First-principles data

At the HSE06+D3 level, SnS (Pnma) shows a volume of 23.1 Å3/atom. In experiments on it, the volume is 24.31 Å³/atom (diffraction).
According to DFT-PBEsol, BaAu$_{5}$ (P6/mmm) has a volume of 21.4 Å3/atom. Experimentally, it has a volume of 21.23 Å³/atom (diffraction).
According to DFT-r2SCAN, Cu$_{2}$ZnTiSe$_{4}$ (P$\bar{4}$2m) has a volume of 21.9 Å3/atom.
According to r2SCAN+rVV10, RhHg$_{3}$ (Cmmm) has a volume of 21.4 Å3/atom.